DFT results

HfNb2WN4 [Pmm2]; SevenNet-0 (machine-learned potential); volume: 10.9 Å³ per atom
TiTaN2 [Cmc21]; HSE; volume: 10.1 Å³ per atom
AgKSe [Cmcm]; HSE12s; volume: 30.4 Å³ per atom [experiment: AgKSe (P4/nmm): volume 25.84 Å³/atom (diffraction)]
GaAg2SrSi [I4mm]; vdW-DF-cx; volume: 20.7 Å³ per atom
LuCaNaH6 [P-6]; r²SCAN; volume: 10.8 Å³ per atom
La7Al [Fm-3m]; SevenNet-0 (machine-learned potential); volume: 33.8 Å³ per atom
Pd2ScZn2 [C2/m]; HSE12; volume: 16.1 Å³ per atom
Sc2As [P-62m]; BEEF-vdW; volume: 20.1 Å³ per atom
bismuth niobate [P2/c]; optPBE-vdW; volume: 13.6 Å³ per atom [experiment: BiNbO4 (P-1): volume 13.55 Å³/atom (diffraction)]
ordered GaAs0.5P0.5 [P-4m2], (2+2) SL; r²SCAN; volume: 21.5 Å³ per atom
hcp cadmium metal [P63/mmc]; PBEsol+D3; volume: 20.4 Å³ per atom [experiment: volume 21.59 Å³/atom (diffraction)]
HfCu2Rb2S4 [C222], uniaxial strain ε = +3% along [001]; GGA-PBEsol; volume: 23.7 Å³ per atom
PbSn2Si [I-42d], uniaxial strain ε = +1% along [110]; GGA-PBEsol; volume: 32.0 Å³ per atom
ordered Mg0.25Zn0.75S [P-43m], biaxially strained by -4.5% in the (001) plane; SCAN; volume: 19.4 Å³ per atom
SnAuCu [I4/mmm], biaxially strained by +1% in the (001) plane; r2SCAN+SOC; volume: 18.1 Å³ per atom
PbTiTeO6 [P312]; GGA-PBEsol; volume: 14.0 Å³ per atom
Al4CdAs4S [R3m]; PET-OMat-S (machine-learned potential); volume: 24.0 Å³ per atom
Ca3SiO [Imma]; GGA-PBEsol; volume: 20.2 Å³ per atom [experiment: Ca3SiO (Pnma): volume 20.98 Å³/atom (diffraction)]
Nb3MoS8 [R3m], +3% biaxial strain in the (0001) plane; rVV10; volume: 20.4 Å³ per atom
Zr2CoIr3In2 [C222], +3% biaxial strain in the (010) plane; r²SCAN; volume: 16.9 Å³ per atom
AlGa2As2P [Cm]; optPBE-vdW; volume: 22.9 Å³ per atom
Pt5InP [P4/mmm]; LDA; volume: 15.3 Å³ per atom
roquesite (copper indium sulfide), biaxially strained by -2% in the (100) plane; HSE; volume: 21.2 Å³ per atom [experiment: unstrained CuInS2 (I-42d): volume 21.22 Å³/atom (diffraction)]
wurtzite CdO [P63mc]; SevenNet-0 (machine-learned potential); volume: 17.0 Å³ per atom [experiment: CdO (Fm-3m): volume 12.95 Å³/atom (diffraction)]